Crystal	Space group	System	measured	Method	Remark	Result
C11b NbSi2	No. 139	(001) slab, 16.4 Å film	NbSi2 (P6222): work function = 4.2 eV	r²SCAN	-	electron work function 4.22 eV
delafossite PdCoO2	-	(10-10) slab, 5.8 Å film	PdCoO2 (R-3m): work function = 7.8 eV (single crystal, (0001) face, scanning tunnelling microscopy)	PW91	-	electron work function 4.88 eV
B2 CoFe	Pm-3m	(110) surface, 10.1 Å film	-	PET-OMat-S (machine-learned potential)	-	surface formation energy 2.31 J/m²
Ta3B4	No. 71	-	-	r²SCAN+D3(BJ)	-	N(E) within ~0.4 eV of EF 0.256 states/eV per atom
C40 VSi2	-	-	-	WC	-	N(E) within ~0.4 eV of EF 0.460 states/eV per atom
t-HfO2	-	-	HfO2 (phase not stated): density = 10.108 g/cm³ (X-ray diffraction)	PBEsol	-	unit-cell parameter a 3.553 Å; c 5.150 Å; theoretical density 10.75 g/cc; average nearest-neighbor distance 2.051 Å; shortest interatomic distance 2.051 Å
ordered Al0.875In0.125N	No. 156	-	-	r²SCAN	-	cell volume per atom 11.0 A^3/atom
CaCo2As2	No. 139	copper atom occupying a cobalt lattice site (Cu_Co), 1 in 10	-	r²SCAN	-	N(E) within ~0.4 eV of EF 0.468 states/eV per atom; spin polarization around the Fermi energy -4.46 %; net spin magnetization integrated over the cell 8.625 Bohr magnetons; maximum local spin moment 1.109 Bohr magnetons
Si2CGe	No. 115	neutral germanium-site vacancy (V_Ge), 32-atom cell, from the pure elements	-	PBEsol	doubtful	E_f -0.17 eV
HfZrO4	P-4m2	-	-	HSE06@PBE	-	theoretical largest spacing between adjacent energy levels near the Fermi level 6.274 eV; theoretical energy gap between occupied and unoccupied states 6.274 eV
Y2OTe2	P-6m2	-	-	PBE	-	theoretical E_gap 0.56 eV
TaW2Mo2	No. 12	(100) slab, 12.9 Å film	-	LDA	-	electron work function 4.14 eV
NiSe2	No. 205	sulfur atom occupying a selenium lattice site (S_Se), 1 in 16	-	r²SCAN	-	N(E) within ~0.4 eV of EF 0.592 states/eV per atom
CuAl3	No. 221	-	-	r²SCAN	-	N(E) within ~0.4 eV of EF 0.337 states/eV per atom
ordered In0.75Ga0.25Te	No. 121	aluminum atom occupying a gallium lattice site (Al_Ga), 1 in 4	-	PBEsol	-	ΔE_sub -0.32 eV
Hf2ZrS4Te2	No. 12	nanosheet, 1 layer	-	r²SCAN	doubtful: it includes the strain energy of another functional's geometry	heat of formation -1.53 eV per atom